Calculated properties

Within DFT (r2SCAN), Ge1 O4 Ti1 (space group I4_1md) is found to have an electronic contribution to the dielectric constant of 5.57, a lowest optical phonon frequency ω_opt(Γ) of 59 cm^-1, a max. Gamma-point phonon frequency (incl. LO/TO splitting) of 834 cm^-1 and an average frequency ω_avg of the polar lattice vibrations of 66 cm^-1.
Be1 I4 Na2 (space group P2_1) was studied in hybrid DFT (HSE06), where its calculated Eg^dir equals 4.57 eV and its calculated energy gap including spin-orbit interaction equals 4.25 eV.
Within r2SCAN, from the optical spectrum, Hf3 S6 Sr1 (space group C2/m) is found to have a free-carrier plasma frequency ωp of 3.57 eV.
Ca2 S3 Th1 (space group P-3m1) was studied in DFT (r2SCAN), where its mass per unit volume equals 4.91 g/cc, its cohesion energy equals 5.41 eV/atom and its density of states at the Fermi level equals 0.362 per eV per atom.
Within r2SCAN+rVV10, Rb2PdPt2Te4 (space group Fmmm) is found to have a mass per unit volume of 6.95 g/cc, a signed distance to the hull of all other phases (positive above) of 34 meV per atom and a cohesion energy of 3.83 eV/atom.
Within DFT (r2SCAN), Nb2 Re1 Ru1 (space group Fm-3m) is found to have a mean atomic volume of 16.0 Å³ per atom.
Ti2GaN (space group P63/mmc) was studied in DFT (PBEsol), where its ΔHf equals -1.34 eV/atom.
Within DFT (r2SCAN), Ba1 Sn3 (space group P6_3/mmc) is found to have a mean atomic volume of 32.3 Å³ per atom. Experimentally, Ba1 Sn3 (P63/mmc) has a volume of 30.93 Å³/atom (120 K, diffraction).
Within DFT (r2SCAN), Ge9 N8 S4 Se2 (space group Pma2) is found to have a mean atomic volume of 17.7 Å³ per atom.
Within r2SCAN+rVV10, Co1 K1 O2 (space group R-3m) is found to have a magnetization M of 0.00 μ_B/atom.
Br2 H6 N2 Sn1 (space group C2) was studied in hybrid DFT (HSE06), where its calculated band gap equals 3.29 eV.
Within hybrid DFT (HSE06), Mg1 N2 Zn2 (space group P-3m1) is found to have a magnetization M of 0.00 μ_B/atom.
Within DFT (r2SCAN), kesterite-type Cu2ZnSiTe4 (temperature: 600, doping: 20) is found to have an n-type conductivity mass at 600 K and a doping level of 10²⁰ cm⁻³ of 0.40 m_0, a Fermi surface complexity factor at 600 K for an electron concentration of 10²⁰ cm⁻³ of 1.8, an n-type PF_max (best axis, 600 K, τ = 10 fs) of 24.3 μW/(cm K²), an inertial (conductivity) effective mass at 600 K with 10²⁰ holes/cm³ of 0.51 m_0, a Fermi surface complexity factor at 600 K for a hole concentration of 10²⁰ cm⁻³ of 1.9 and a doping-optimized p-type power factor along the most favorable axis at 600 K for a 10 fs scattering time of 18.2 μW/(cm K²).
NiHfSe2 (space group P3m1) was studied in DFT (r2SCAN), where its mass per unit volume equals 7.30 g/cc, its signed distance to the hull of all other phases (positive above) equals 127 meV per atom and its cohesion energy equals 5.06 eV/atom.
Au1 Th2 (space group I4/mcm) was studied in DFT (r2SCAN), where its mass per unit volume equals 13.08 g/cc, its signed distance to the hull of all other phases (positive above) equals -2 meV per atom, its cohesion energy equals 5.56 eV/atom and its density of states at the Fermi level equals 1.14 per eV per atom.
Ca2 N2 Sr1 (space group P-3m1) was studied in DFT (r2SCAN), where its electronic contribution to the dielectric constant equals 5.50, its lowest optical phonon frequency ω_opt(Γ) equals 86 cm^-1, its max. Gamma-point phonon frequency (incl. LO/TO splitting) equals 532 cm^-1 and its average frequency ω_avg of the polar lattice vibrations equals 123 cm^-1.
Li4BeN2 (space group R-3m) was studied in r2SCAN+rVV10, where its mean atomic volume equals 9.2 Å³ per atom.
Within DFT (r2SCAN), Ge1 La1 Rh1 (space group I4_1md) is found to have a mass per unit volume of 7.69 g/cc, a signed distance to the hull of all other phases (positive above) of 22 meV per atom, a cohesion energy of 5.38 eV/atom and a density of states at the Fermi level of 0.55 per eV per atom.
LiAl(TeO3)2 (space group P3m1) was studied in DFT (PBEsol), where its mass per unit volume equals 4.85 g/cc.
Within DFT (PBEsol), Cs1 Sn5 (space group P6/mmm) (wavelength: 633, thickness: 10) is found to have a b* of -2, a C*ab of 3, a solar-weighted absorptance of a planar surface of 31 %, a daylight transmittance at a film thickness of 10 nm of 40 %, a width of the hyperbolic energy window of 1.83 eV and a polarised reflectance contrast ΔR at 633 nm of 47 points.
RbLiSn2O3 (space group R-3c) was studied in r2SCAN+rVV10, where its conduction-band effective mass equals 0.73 m_0.
Be1 O2 Ra1 (space group Fd-3m) was studied in DFT (r2SCAN), where its ΔHf equals -2.52 eV/atom.
Within DFT (r2SCAN), NaSi2BO6 (space group I41/a) is found to have a calculated Eg^dir of 5.75 eV.
Within r2SCAN+rVV10, N1 Na3 (space group P4/nmm) is found to have a mean atomic volume of 28.0 Å³ per atom. In the lab, N1 Na3 (Pm-3m) shows a volume of 26.37 Å³/atom (293 K, diffraction).